First-principles data

Compound  Symmetry  Case  experiment  Theory  Remark  Result
CdIn2Se2Te2  C2  +1.5% uniaxial strain along [100]  -  DFT (LDA)  -  me* 0.08 m₀
KScSn₂O₆  Amm2  -  -  WC  -  calculated minimum vertical band gap 2.133 eV
Ti2Pt2GeSi  Pmn21  -1% uniaxial strain along [010]  -  DFT (r2SCAN)  -  mean atomic volume 15.1 Å3/atom
Hf₂ZrTiN₄  Cmmm  -  -  PET-OMAD-S (machine-learned potential)  -  bulk modulus B0 246 GPa
PbI2  -  sheet, -1% biaxial strain in its plane  -  DFT (PBEsol)  -  E_strained − E_unstrained 0.735 meV per atom; average in-plane stress (tensile positive) -0.196 N/m
MoCo2Al  P4/mmm  on the lattice of TiCo2Al  -  DFT (r2SCAN)  -  bulk modulus B0 242 GPa
chalcopyrite zinc silicon diarsenide  -  -  -  DFT (PBEsol)  -  mean atomic volume 21.4 Å3/atom
SrCa₂F₆  P3̄m1  -2.4% (0001) biaxial strain  -  HSE06@PBE  -  calculated bandgap energy 9.38 eV
B₂NP  R3m  -  -  GFN1-xTB (tight binding)  -  me* 0.70 m₀
PtRu2GaAl2  Cmmm  at 7.5 GPa  -  DFT (PBE)  -  DOS at the Fermi level 0.212 states/eV per atom
Hf₅NbC₄  P3̄m1  -  -  DFT (PBE)  doubtful: it includes the strain energy of another functional's geometry  ΔHf -0.68 eV per atom
Na3As-type trirubidium antimonide  -  -  Rb3Sb (cubic, Li3Bi type, Fm-3m): band gap = 1.0 eV (p-type)  PBE0@PBE  -  calculated bandgap energy 1.28 eV
Ba₂SnTiO₆  Amm2  uniaxial [010] strain of +3%  -  PET-OMat-S (machine-learned potential)  -  mean atomic volume 14.5 Å3/atom
GaAlN₂  C2  -  -  rSCAN  -  reciprocal of the direction-averaged inverse hole effective mass 0.495 m₀
PbZrS₃  P4mm  -  PbZrS3 (Pnma): volume = 23.63 Å³/atom (diffraction)  DFT (PBE)  -  mean atomic volume 27.2 Å3/atom
low quartz (silicon dioxide)  -  -  SiO2 (P42/mnm): optical gap = 8.75 eV (single crystal, 290 K, optical absorption threshold)  DFT (PBEsol)  -  calculated minimum vertical band gap 5.939 eV
CoPtAl₂  P4/mmm  -  -  DFT (PBE)  -  density 9.676 g/cc; mean distance to the closest neighbouring atom 2.546 Å; unit-cell parameter a 2.999 Å; unit-cell edge length c 5.877 Å; average nearest-neighbor distance at the 8-coordinate Pt site 2.653 Å
EuZnSiSe4  Ama2  -1% biaxial strain in the (010) plane  -  DFT (LDA)  -  maximum local spin moment 6.618 μ_B; E_strained − E_unstrained 1.213 meV per atom; mean in-plane stress (negative in compression) -0.780 GPa
InGa₃N₄  Amm2  -  -  SevenNet-0 (machine-learned potential)  -  lowest optical phonon frequency at Γ (imaginary shown as negative) 105.6 cm-1
cubic spinel AgIn₅S₈  F4̄3m  +2% equibiaxial strain in (001), other strain components zero  -  PW91  -  E_strained − E_unstrained 7.333 meV per atom; mean in-plane stress (negative in compression) 2.279 GPa
Ti₂V₂Si₃Ge  Pm  uniaxial [010] strain of -2%  -  DFT (r2SCAN)  -  electronic density of states near the Fermi level (within about 0.2 eV) 0.624 states/eV per atom; E_strained − E_unstrained 3.578 meV per atom; σ (uniaxial, tension positive) -4.027 GPa
SmPd₂Ga₂  I4/mmm  -1% (110) biaxial strain  -  LDA (VWN)  -  net spin moment 1.20 μB/atom
IrCo₃  Cmmm  +3% equibiaxial strain in (001), other strain components zero  -  DFT (PBEsol)  -  electronic density of states near the Fermi level (within about 0.2 eV) 1.332 states/eV per atom; Fermi velocity averaged over the Fermi surface 2.922 10⁵ m/s; spin polarisation near the Fermi level -49.54 %; maximum local spin moment 1.914 μ_B; E_strained − E_unstrained 33.11 meV per atom; mean in-plane stress (negative in compression) 14.76 GPa
YCoO3  R3c  -  -  revPBE  doubtful: the gap is so narrow that the bands may be inverted  me* 3.88 m₀